crystal  symmetry  system  functional  remark  result  measured
rhombohedral Ga2 Mg1 Se4  R-3m  -  HSE06+D3(BJ)  -  calculated smallest direct gap 1.313 eV  band gap 2.2 eV (290 K, optical absorption)
V4ZnCuC2  P-6m2  -  DFT (r2SCAN)  -  energy of formation -0.37 eV/atom  -
orthorhombic Mo1 Pt1 Rh1 Ru1  Pmmm  -  DFT (r2SCAN)  -  volume 14.4 Å³/atom  -
tetragonal Au2 Cu2 Sb1 Sn1  I4mm  +2% biaxial strain in the (001) plane  DFT (r2SCAN)  without LO-TO splitting  top optical phonon 177 cm-1  -